r2SCAN gives Zn$_2$Be$_3$Rh [R3m] (nonmagnetic calculation) a cell volume per atom of 10.5 Å³ per atom.

r2SCAN fit to orders, Monte Carlo gives NiAs-type MnSe [P6$_3$/mmc] (transition: Néel) a Néel temperature T$_N$ from a fit to the energies of magnetic orderings of 478 K. As measured, MnSe (Fm-3m) has a Néel temperature of 160 K.

r2SCAN gives In$_4$Hg$_2$SeS$_7$ [R3m] a density ρ of 5.80 g/cm^3, an E$_{hull}$ (compound itself excluded from the hull) of 7 meV per atom and a cohesive energy E$_c$ of 3.04 eV per atom.

G₀W₀@r2SCAN gives Ta$_2$SnO$_6$ [C2/c] (gap: G0W0, wavelength: 589, thickness: 500) a theoretical G0W0 band gap used for the scissor correction of the spectrum of 3.71 eV.

r2SCAN+rVV10 gives rorisite (CaClF) [P4/nmm] a density ρ of 3.11 g/cm^3, an E$_{hull}$ (compound itself excluded from the hull) of -44 meV per atom and a cohesive energy E$_c$ of 5.07 eV per atom.

HSE06 predicts that LiGeS [R-3m] has a theoretical band gap E$_g$ of 0.61 eV.

r2SCAN gives Cu$_3$Se$_2$S [P-6m2] a magnetization M of 0.00 μ_B/atom.

PBEsol predicts that tetragonal LiYO2 [I41/amd] has a static ε$_r$ of 30.1.

r2SCAN predicts that LaP$_3$O$_9$ [C2/c] (remark: without LO-TO splitting) has a highest-frequency Γ mode without LO–TO splitting of 1272 cm⁻¹.

an optimally tuned hybrid gives KLiO [Cmce] a theoretical band gap E$_g$ of 5.43 eV.

HSE06 predicts that Lu$_4$C$_3$ [I-43d] has a theoretical E$_g$^dir of 1.27 eV and a density ρ of 10.94 g/cm^3.

r2SCAN, quasi-harmonic to first order gives Sn$_7$In [P-43m] an average linear CTE at room temperature (r2SCAN) of 6.5 ppm/K, a mean α$_L$ (r²SCAN, 300–1000 K) of 7.0 ppm/K, a r2SCAN Grüneisen parameter γ at room temperature of 0.69 and a (∂P/∂T)_V at room temperature (r2SCAN) of 0.79 MPa/K.

HSE06 gives ordered Mg$_{0.5}$Cd$_{0.5}$O [R-3m] a theoretical band gap E$_g$ of 2.93 eV.

r2SCAN gives CeZr2O6 [Pca21] a theoretical band gap E$_g$ of 2.08 eV.

r2SCAN predicts that LuRh3 [Pm-3m] has a cell volume per atom of 15.7 Å³ per atom.

anisotropic Eliashberg theory in PBEsol gives Ti$_4$CaN$_5$ [R-3m] an anisotropic Eliashberg T$_c$ of 8.0 K.

r2SCAN+rVV10 gives Ag$_3$RbTe$_2$ [C2/m] a m$_h$* along the heaviest direction of 3.73 m_e, a splitting between the top two valence bands at the VBM of 0.31 eV, a smallest vertical gap to the next band up among states near the conduction band edge of 0.71 eV, a minimum VB1–VB2 splitting over states near the VBM of 0.12 eV, a larger of the average electron and hole effective masses of 0.51 m_e and a contrast between the preferred directions of electrons and holes of 18.7.

r2SCAN gives BiTl$_2$F$_5$ [C2] a cell volume per atom of 19.1 Å³ per atom.

r2SCAN+rVV10 gives Ca$_2$GeI$_6$ [R-3] a cell volume per atom of 38.7 Å³ per atom.

PBEsol gives Re$_2$Ca$_3$N$_6$ [I4/mmm] a magnetization M of 0.00 μ_B/atom.

r2SCAN gives Cr1 S1 Sc1 Se2 [P-1, No. 2] a cell volume per atom of 21.0 Å³ per atom.

r2SCAN gives OsSbS [P2$_1$/c] a cell volume per atom of 18.7 Å³ per atom.

r2SCAN predicts that ScMgRh4Tl2 [P4/mmm] has a cell volume per atom of 16.4 Å³ per atom.

r2SCAN+rVV10 gives NaPa3O8 [Cmmm] a static ε$_r$ of 22.1.

r2SCAN gives BiCsF$_6$ [R-3] (remark: without LO-TO splitting) a highest-frequency Γ mode without LO–TO splitting of 551 cm⁻¹.

at 0 K, r2SCAN gives AlLiTe$_2$ [I-42d] a largest clamped electro-optic coefficient of 2.55 pm/V, a n³r^S in the optimum orientation of 33.3 pm/V and a maximum ratio of clamped n³r to the dielectric constant in the field direction of 4.35 pm/V.

a learned potential, which relaxed it where DFT didn't predicts that La1 Ni1 Sr2 [Cmcm, No. 63] has a MLIP-relaxed volume of 37.31 Å³ per atom, a MLFF formation energy at the MLFF-optimized geometry of -0.109 eV per atom and an energy above hull (E$_{hull}$) from relaxation with only a machine learning interatomic potential of 39 meV per atom.

r2SCAN+U gives CoLiPO$_4$ [Pnma] a site magnetic moment (max.) of 2.62 μB, a μ_0M_s of 0.00 T and a ferromagnetic stabilization energy relative to the lowest competing magnetic order of -9 meV per magnetic atom. As measured, CoLiPO4 (Pnma) has an ordered moment of 3.35 μB (olivine, for Co) and a saturation moment per atom of 0.5143 μB (olivine, orthorhombic, along b, pulsed-field magnetization).

r2SCAN, averaged at 300 K gives KSnAs3O6 [R3] an average hole effective mass of 6.37 m_e.

r2SCAN gives SrPd2Ga [P63/mmc] a cell volume per atom of 21.9 Å³ per atom.

r2SCAN+rVV10 predicts that CsBr$_2$F [P4mm] has a density ρ of 4.02 g/cm^3 and a cohesive energy E$_c$ of 2.67 eV per atom.

HSE06 gives InTe [C2/m] a theoretical band gap E$_g$ of 1.03 eV. As measured, InTe (tetragonal TlSe-type, I4/mcm) has a band gap of 0.4 eV (77 K, scanning tunnelling spectroscopy).